First-principles data

Compound  Symmetry  Case  experiment  Method  Remark  Result
CoPdAgIn  Pmmm  constrained to the PtPdAgIn lattice  -  DFT-PBEsol  -  total magnetic moment per atom 0.30 μ_B/atom
stannite Cu2CdSiTe4  I-42m  +1% biaxial strain in the (110) plane  -  HISS+SOC  -  computed smallest valence-to-conduction band gap at the same k-point 1.415 eV; E<sub>strain</sub> 1.728 meV atom⁻¹; half-trace of the in-plane stress tensor (compression negative) 0.987 GPa
Ba2LaVO6  Fm-3m  -  -  vdW-DF-C09  doubtful: it includes the strain energy of another functional's geometry  formation energy from the elements -3.18 eV/atom
Cd3Hg2STe4  R3m  -  -  DFT-HSE06  -  electron effective mass m* 0.06 m0
NbIrZn  P-6m2  -  -  HISS  -  computed band-gap energy 0.00 eV
L12 VNi<sub>3</sub>  -  -  VNi3 (I4/mmm): volume = 11.31 Å³/atom (diffraction)  DFT-HSE06  -  mean atomic volume 11.1 Å3/atom
Mg2BiSbO6  R-3  -  -  HISS  -  computed band-gap energy 4.88 eV
Ca<sub>2</sub>Mn<sub>3</sub>As<sub>2</sub>O<sub>2</sub>  I-4m2  -  -  DFT-r2SCAN  without LO-TO splitting  maximum zone-center phonon frequency (no LO-TO splitting) 544 1/cm
FeMn<sub>3</sub>PtNi<sub>4</sub>  Imm2  -  -  DFT-PBEsol  not the ground state  density 10.31 g/cm³; ⟨d<sub>NN</sub>⟩ 2.454 Å; a-axis length 3.597 Å; b 7.624 Å; unit cell dimension c 7.640 Å; average bond length from Pt to its 12 closest atoms 2.584 Å
SrCu<sub>4</sub>P<sub>2</sub>  R-3m  -  -  r2SCAN+D3(BJ)  -  near-Fermi-level density of states (DOS, window half-width ≈ 0.2 eV) 0.210 states/eV per atom
Na<sub>2</sub>TiTeO<sub>6</sub>  R3  -  -  M05  -  computed band-gap energy 5.44 eV
Sr<sub>2</sub>Rh  Fm-3m  -  -  rev-vdW-DF2  -  mean carrier speed at the Fermi energy 3.314 10⁵ m/s
fluorine (F)  P6<sub>3</sub>/m  under 4 GPa  -  CHGNet 0.3.0+D3(BJ) (machine-learned potential)  doubtful: it relaxed to a cell whose proportions differ from the given one's by over 8%; without LO-TO splitting  maximum zone-center phonon frequency (no LO-TO splitting) 1027 1/cm
calcium orthostannate (Ca<sub>2</sub>SnO<sub>4</sub>)  Pbam  ε<sub>biax</sub> = -1.5% in the (001) plane  unstrained Ca2SnO4 (Pbam): band gap = 5.05 eV  HISS  -  computed smallest valence-to-conduction band gap at the same k-point 5.729 eV; E<sub>strain</sub> 5.264 meV atom⁻¹; half-trace of the in-plane stress tensor (compression negative) -4.451 GPa
Zr<sub>2</sub>V<sub>3</sub>Ir  R-3m  -  -  optB88-vdW  -  near-Fermi-level density of states (DOS, window half-width ≈ 0.2 eV) 0.738 states/eV per atom
Ga<sub>2</sub>PbBr<sub>6</sub>  R3  ε<sub>biax</sub> = -3% in the (0001) plane  -  r2SCANh  -  computed band-gap energy 3.65 eV
HfZrMoGa  P4mm  -  -  SevenNet-0 (machine-learned potential)  -  modulus of rigidity (Hill average) 22.96 GPa; isotropic Young's modulus in the Voigt–Reuss–Hill (VRH) scheme 65.14 GPa; elastic stiffness constant C<sub>11</sub> 176.6 GPa; elastic stiffness constant C<sub>12</sub> 137.2 GPa; elastic stiffness constant C<sub>13</sub> 127.2 GPa; elastic stiffness constant C<sub>33</sub> 126.7 GPa
RbHgBiBr<sub>5</sub>Cl  P1  -  -  DFT-PBEsol  -  mean atomic volume 37.3 Å3/atom
CrCu5  Cmmm  -  -  SOGGA  not the ground state  formation energy from the elements 0.19 eV/atom
LaZnCd  P6<sub>3</sub>/mmc  -  -  LDA+SOC  doubtful: it includes the strain energy of another functional's geometry  enthalpy of mixing ΔH<sub>mix</sub> from the P6/mmm end members LaCd<sub>2</sub> and LaZn<sub>2</sub> 27.05 meV atom⁻¹
CaLaPdCu  F-43m  -  -  DFT (LDA)  -  near-Fermi-level density of states (DOS, window half-width ≈ 0.2 eV) 0.638 states/eV per atom; mean carrier speed at the Fermi energy 4.962 10⁵ m/s; modulus of rigidity (Hill average) 25.60 GPa; isotropic Young's modulus in the Voigt–Reuss–Hill (VRH) scheme 68.53 GPa; elastic stiffness constant C<sub>11</sub> 103.0 GPa; elastic stiffness constant C<sub>12</sub> 54.64 GPa
Sr2AlNbO6  Fm-3m  -  -  r2SCAN+D3(BJ)+SOC  -  mean atomic volume 11.7 Å3/atom
CuCo3Pt2  P2/m  -  -  PET-OMat-S (machine-learned potential)  without LO-TO splitting  maximum zone-center phonon frequency (no LO-TO splitting) 254 1/cm
HfAl2  P6/mmm  -  -  DFT-HSE06  -  near-Fermi-level density of states (DOS, window half-width ≈ 0.4 eV) 0.395 states/eV per atom